Calculations on trigonal tellurium (+0.8% uniaxial strain along [11-20]) with PBEsol+D3 yield a volume of 31.2 A^3/atom. When unstrained Te (P3121) is measured, the volume is 33.99 Å³/atom (diffraction). Calculations on PbCd$_2$S$_2$Se (No. 156) with DFT-PBE yield a m$_e$* of 0.26 m₀. With WC, we obtain for TiCr$_2$Ge$_6$ (No. 21) a net magnetization of 0.19 Bohr magnetons per atom. Calculations on zinc-blende SiGe (at 4 GPa) with GFN1-xTB (tight binding) yield a shear modulus (VRH average) of 40.39 GPa, a VRH Young's modulus of 106.7 GPa, an elastic stiffness c11 of 136.5 GPa, an elastic stiffness c12 of 80.14 GPa and an elastic stiffness c44 of 51.42 GPa. Calculations on Fe2P-type barium dichloride (-0.5% uniaxial strain along [11-20]) with SevenNet-l3i5+D3(BJ) (machine-learned potential) yield a lowest zone-center optical phonon frequency (negative if imaginary) of 37.44 cm⁻¹. Calculations on GaAlO$_3$ (No. 148) (+2.4% uniaxial strain along [0001]) with HSE06@PBE yield a calculated band gap E$_g$ of 5.31 eV. As measured, GaAlO3 (alloy, R-3c) has a band gap of 6.45 eV (film, XPS energy-loss onset). With DFT (r2SCAN), we obtain for Ag$_4$In (No. 187) (+1.2% biaxial strain in the (0001) plane) (remark: doubtful) an electronic DOS in a window of about ±0.2 eV centered on the Fermi energy of 0.240 states/eV per atom. With r²SCAN+D3(BJ), we obtain for Sn$_2$CS$_2$ (No. 139) a volume of 18.0 A^3/atom. With DFT-PBEsol, we obtain for Hf$_3$W$_3$Zr$_2$C$_4$ (No. 156) a ρ of 12.55 g/cm³, an average nearest-neighbor distance of 2.338 Å, an a-axis length of 3.143 Å, a unit cell dimension c of 20.37 Å and a ⟨d⟩ from the Zr site to its 12 NNs of 3.169 Å. Calculations on K2SbNbO6 (P4/mmm) with HSE06@PBE yield a calculated band gap E$_g$ of 2.23 eV. With DFT (r2SCAN), we obtain for RuCoPtSi$_6$ (No. 156) (on the lattice of RuCoNiSi6) an electronic DOS in a window of about ±0.2 eV centered on the Fermi energy of 0.311 states/eV per atom. With DFT-PBE, we obtain for rhombohedral Bi (R-3m) a ρ of 9.436 g/cm³, an average nearest-neighbor distance of 3.106 Å, an a-axis length of 4.583 Å, a unit cell dimension c of 12.13 Å and a ⟨d⟩ from the Bi site to its 3 NNs of 3.106 Å. When Bi (R-3m) is measured, the density is 9.8 g/cm³ (native bismuth) and a = 4.546, c = 11.86 Å (hex).